Calculated properties

When C19Cr2Fe3O19Sb2 (space group #2) (-3% uniaxial strain along [010], other dimensions held) is calculated with r2SCAN meta-GGA, the calculated band gap is 1.86 eV.

We ran rev-vdW-DF2 on Ge4SeTe3 (space group #6) (+0.8% uniaxial strain along [100]) (remark: doubtful: the gap is so narrow that the bands may be inverted) and found that its harmonic mean of the directional hole effective masses is 0.105 m_e.

When Ag2ZnIn2S5 (space group Cm) is calculated with PET-MAD-S 1.6 (machine-learned potential), the B0 is 58 GPa.

When NbPt (space group #221) is calculated with DFT-LDA, the DOS near EF (about ±0.2 eV) is 1.511 states/eV per atom and the avg. Fermi velocity vF is 4.486 10⁵ m/s.

We ran sX-LDA on Sc2SeTe2 (space group #166) (+2.4% biaxial strain in the (0001) plane, other dimensions held) and found that its calculated lowest direct bandgap is 1.592 eV.

When PbCrF6 (space group #225) is calculated with SCAN+rVV10, the atomic volume is 19.1 Å³/atom.

We ran PET-OMat-S (machine-learned potential) on Ba2CoNaN (space group #123) and found that its lowest zone-center optical phonon frequency (negative if imaginary) is 44.06 1/cm.

When β-tridymite silicon dioxide (space group #194) is calculated with GLLB-SC (remark: doubtful), the harmonic mean of the directional hole effective masses is 1.677 m_e.

When CoNiSi4 (space group #59) (+3% biaxial strain in the (100) plane) is calculated with WC, the DOS near EF (about ±0.4 eV) is 0.220 states/eV per atom and the direction-averaged in-plane stress σip (positive for tension) is 8.286 GPa.

We ran MACE-MPA-0 (machine-learned potential) on RuNiAl (space group #63) and found that its lowest zone-center optical phonon frequency (negative if imaginary) is 78.31 1/cm.

Experiment gives unstrained Fe3Ge (hexagonal DO19, P63/mmc) a saturation moment per atom of 1.637 μB (5 K, VSM magnetometry). We ran r2SCAN meta-GGA on hexagonal Fe3Ge (-1.2% uniaxial strain along [0001]) and found that its net magnetization is 1.90 Bohr magnetons per atom.

We ran MS1 on Ca3SrTa2O9 (space group P-3m1) (remark: doubtful) and found that its harmonic mean of the directional hole effective masses is 1.878 m_e.

We ran BLYP on ScVCr2O6 (space group #146) (remark: not the ground state) and found that its maximum spin magnetic moment on a single atom is 2.435 μB.

We ran HSE06+D3(BJ) on zinc selenate (space group #88) (+1.5% uniaxial strain along [100]) and found that its lowest photon energy hν with α ≥ 10 μm⁻¹ is 5.457 eV, its 589 nm reflectivity is 9.521 %, its index of refraction n for 589 nm light is 1.893, its extinction coefficient at 589 nm is 0.000, its index of refraction n for 193 nm light is 2.220 and its extinction coefficient at 193 nm is 0.380.

When Ag2InAsTe4 (space group I-4) is calculated with DFT (PBEsol), the heat of formation is -0.01 eV atom⁻¹.

When a sheet of cesium monoxide is calculated with DFT (PBEsol), the lowest zone-center optical phonon frequency (negative if imaginary) is 50.21 1/cm.